Within our DFT code (PBEsol), Si: silicon with 1 In and 2 Si added, in charge state +2, structure 913acc is found to have an energy referenced to the starting point of -0.35 eV.
Within r²SCAN, Ba2ZnO3 (space group Immm) is found to have a crystallographic density Dx of 6.11 g/cm³, an energy relative to competing phases of 123 meV/atom and an atomisation energy per atom of 4.68 eV per atom.
Within r²SCAN, Hf2GeO6 (space group I41/a) is found to have a ΔEf of -3.1 eV per atom.
Within r2SCAN+rVV10, La2IrGe2 (space group Cmcm) is found to have a crystallographic density Dx of 8.66 g/cm³, an atomisation energy per atom of 5.71 eV per atom and a Fermi-level density of states of 0.467 per eV per atom.
Experiment gives LuTaO4 (P2/c) an electronic permittivity of 4.18 (M'-type fergusonite, P2/a, ceramic, 300 K, infrared reflectivity fit). Within r²SCAN, M'-type lutetium orthotantalate is found to have a high-frequency dielectric constant of 4.40, a lowest zone-centre optical mode frequency of 93 1/cm and a maximum zone-center phonon frequency with LO-TO splitting of 830 1/cm.
The (10-10) surface plane of AcPd2Ga3 (space group P6/mmm) was studied in RPBE, where its RPBE dissociative adsorption energy of CH4 (adjacent fragments) equals 0.65 eV.
7 µm of 2H-AlGaN2, doped to 1e16 cm⁻³ was studied in VASP (PBE), where its breakdown voltage (BV) equals 1720 V, its peak electric field at breakdown equals 3.18 MV/cm, its base-10 logarithm of the tunnel current density at breakdown equals -4.96 A/cm² and its electron drift velocity vn at electrical breakdown equals 0.984 10⁷ cm/s.
Within HSE06+D3, TlGeON (space group Pca21) is found to have a V/N of 16 Å3/atom.
Tl3AsSe4 (space group R3m) was studied in HSE06, where its calculated Eg equals 1.3 eV.
As measured, UOTe (P4/nmm) has an ordered moment of 2.7 μB (for U, 78 K). Within r²SCAN, UOTe (uranium oxide telluride) (space group P4/nmm) is found to have a maximum magnetic moment on an individual atom of 1.79 μB, a saturation magnetic polarisation Js of 0.38 T and an absolute value of the spin polarization at EF of 65 %.
Within r2SCAN, for its lowest face, LiCa (space group Pm-3m) is found to have a surface energy of 0.50 J/m^2 and a work function of 3.03 eV.
Hf in CHA-type silica with 3 Ge was studied in our DFT code (rVV10), where its H2O binding energy equals 92.6 kJ mol⁻¹, its mass per unit volume equals 2.03 g/cm³ and its diameter of the largest free sphere (Df) equals 3.7 angstrom.